Calculated properties

Crystal	Space group	Case	Functional	Remark	Result	measured
KBa2O6I	R-3, #148	-	LDA	-	computed widest gap near the Fermi level 2.763 eV; computed gap between filled and empty levels 2.763 eV	-
Na4HF3	Pm-3m	-	HISS	-	computed widest gap near the Fermi level 7.520 eV; computed gap between filled and empty levels 7.520 eV	-
Cd3Zn2Se4Te	R3m, #160	neutral Zn vacancy (next to 4 Se), 40-site supercell	PBEsol	doubtful: the moment doesn't fit the electron count, so bands are partly filled on this k-mesh	computed widest gap near the Fermi level 0.357 eV; computed gap between filled and empty levels 0.000 eV	-
vanadium oxyphosphate (VPO5)	-	neutral vanadium antisite on the P site in a sheet, 28-site supercell	LDA	-	computed widest gap near the Fermi level 1.613 eV; computed gap between filled and empty levels 1.613 eV	-
TlSn2Br5	Fmmm	Ge substituting for Sn, 1 in 8	r2SCAN+rVV10	-	computed widest gap near the Fermi level 2.571 eV; computed gap between filled and empty levels 2.571 eV	-
CsRbK2Cl4	P2/m	neutral Cl interstitial, 32-atom cell	MS-B86bl	-	computed widest gap near the Fermi level 4.209 eV; computed gap between filled and empty levels 1.170 eV	-
lead ferrotantalate (Pb2FeTaO6)	Amm2, #38	-	HSE06	not the ground state	computed widest gap near the Fermi level 2.208 eV; computed gap between filled and empty levels 2.208 eV; largest spin moment on one atom 4.124 μB	Pb2FeTaO6 (alloy, R3m): ordered moment = 3.08 μB (for Fe, 10 K, neutron powder diffraction)
NaICl2	R-3m, #166	neutral I antisite on the Na site, 28-site supercell	DD-r2SCANH	doubtful	computed widest gap near the Fermi level 1.959 eV; computed gap between filled and empty levels 1.959 eV	-
LiSr3TaO6	R-3c, #167	neutral Ta antisite on the Li site, 44-site supercell	HSE06	-	computed widest gap near the Fermi level 3.420 eV; computed gap between filled and empty levels 1.114 eV; net spin moment of the cell 2 μB; largest spin moment on one atom 0.678 μB	-
RbNa2H3	Immm, #71	neutral Li in an interstitial position, 30-site supercell	HSE06	-	computed widest gap near the Fermi level 3.858 eV; computed gap between filled and empty levels 0.000 eV	-
InAl2P3	Cc, #9	substitutional As on the P site (site 3 of 3), on 1 of 24 sublattice sites	HSE06	doubtful: the cell isn't fully relaxed	computed widest gap near the Fermi level 2.287 eV; computed gap between filled and empty levels 2.287 eV	-
In3AlP4	I-42m, #121	substitutional Pb on the In site (site 1 of 2), on 1 of 12 sublattice sites	HSE06	-	computed widest gap near the Fermi level 1.026 eV; computed gap between filled and empty levels 0.000 eV	In3AlP4 (alloy, P63mc): band gap = 2.05 eV (nanostructure, 300 K, cathodoluminescence)
Ba3CaTe4	P2/c, #13	neutral Ba vacancy (site 2 of 3), 32-site supercell	HSE06	-	computed widest gap near the Fermi level 2.229 eV; computed gap between filled and empty levels 0.000 eV	-
In2Al3P5	I-4m2, #119	neutral P vacancy (next to 2 Al and 2 In), 30-site supercell	mBEEF	-	computed widest gap near the Fermi level 1.184 eV; computed gap between filled and empty levels 0.000 eV	-
MgSnPAs	I2_12_12_1, #24	substitutional Te on the As site, on 1 of 8 sublattice sites	r2SCAN	-	computed widest gap near the Fermi level 1.168 eV; computed gap between filled and empty levels 0.000 eV	-
Rb4CdCl6	R-3c, #167	substitutional K on the Rb site (8-fold site), on 1 of 16 sublattice sites	HLE16	-	computed widest gap near the Fermi level 5.386 eV; computed gap between filled and empty levels 5.386 eV	-
CaAgRhH6	F-43m	Ir substituting for Rh, 1 in 4	B1WC	-	computed widest gap near the Fermi level 3.217 eV; computed gap between filled and empty levels 3.217 eV	-
SrAl2Te4	P4/nbm, #125	-	WC	-	computed widest gap near the Fermi level 1.448 eV; computed gap between filled and empty levels 1.448 eV	-
SnSi5Ge6	P2, #3	substitutional Sb on the Ge site (next to 3 Si and 1 Sn), on 1 of 12 sublattice sites	HSE06	-	computed widest gap near the Fermi level 0.886 eV; computed gap between filled and empty levels 0.000 eV	-
CdHgZn2Te4	P-4m2, #115	-	HSE06	-	computed widest gap near the Fermi level 1.304 eV; computed gap between filled and empty levels 1.304 eV	-
Cr2Si2O7	C2/m, #12	neutral O vacancy (site 3 of 3), 33-site supercell	HSE06	not the ground state	computed widest gap near the Fermi level 2.746 eV; computed gap between filled and empty levels 2.746 eV; net spin moment of the cell 18 μB; largest spin moment on one atom 3.195 μB	-
CuBS2	I-42d, #122	-	optPBE-vdW	-	computed widest gap near the Fermi level 1.857 eV; computed gap between filled and empty levels 1.857 eV	optical gap = 3.61 eV (at an unstated temperature, by diffuse reflectance, on a powder)
BaGeAs2O8	C2/m, #12	neutral O vacancy (site 2 of 3), 36-site supercell	GW (G0W0@r2SCAN)	-	computed widest gap near the Fermi level 5.807 eV; computed gap between filled and empty levels 5.807 eV	-
Ag2Cr2O7	C2/m	-	r2SCANh	-	computed widest gap near the Fermi level 1.953 eV; computed gap between filled and empty levels 1.953 eV	-
Na2TlNbO4	I-42m	-	optB88-vdW	-	computed widest gap near the Fermi level 3.505 eV; computed gap between filled and empty levels 3.505 eV	-
boron monoselenide (BSe)	-	isolated sheet	HSE06	-	computed widest gap near the Fermi level 3.865 eV; computed gap between filled and empty levels 3.865 eV	-
Pb4Sn2S5Se	Pm, #6	substitutional As on the S site (site 1 of 5), on 1 of 20 sublattice sites	HSE06	-	computed widest gap near the Fermi level 0.347 eV; computed gap between filled and empty levels 0.000 eV	-
Ga4Al4AsSb7	Cm, #8	substitutional Cd on the Ga site (site 2 of 4), 12.5% Cd substitution	r2SCAN	-	computed widest gap near the Fermi level 0.482 eV; computed gap between filled and empty levels 0.000 eV	-
alpha-PbO2-type germanium oxide	Pbcn, #60	substitutional Pd on the Ge site, on 1 of 8 sublattice sites	HSE06	-	computed widest gap near the Fermi level 3.493 eV; computed gap between filled and empty levels 3.493 eV	undoped GeO2 (amorphous): optical gap = 5.63 eV
zinc(II) oxide (ZnO)	Pbca, #61	neutral Zn vacancy, 32-site supercell	rVV10	doubtful: the moment doesn't fit the electron count, so bands are partly filled on this k-mesh	computed widest gap near the Fermi level 0.916 eV; computed gap between filled and empty levels 0.000 eV	undoped ZnO (P63mc): band gap = 3.37 eV (300 K)
Li2MnF5	P-1, #2	substitutional Cl on the F site (next to 2 Li and 2 Mn), on 1 of 20 sublattice sites	HSE12	-	computed widest gap near the Fermi level 4.464 eV; computed gap between filled and empty levels 4.464 eV; net spin moment of the cell 0.000 μB; largest spin moment on one atom 3.448 μB	-
MgAl2O4	I41/amd	-	PBE0-1/3	-	computed widest gap near the Fermi level 8.787 eV; computed gap between filled and empty levels 8.787 eV	-